First-principles data

| formula | space group | system | functional | remark | result | measured |
|---|---|---|---|---|---|---|
| perovskite ScTbO3 | - | based on the r2SCAN crystal structure | r2SCAN0 | 4f levels left out | calculated least direct gap 7.50 eV | ScTbO3 (Pnma): band gap 5.61 eV (film, ellipsometry) |
| A15 V3Si | Pm-3n | - | B3LYP | - | lattice constant a 4.704 Å | a = 4.712 Å |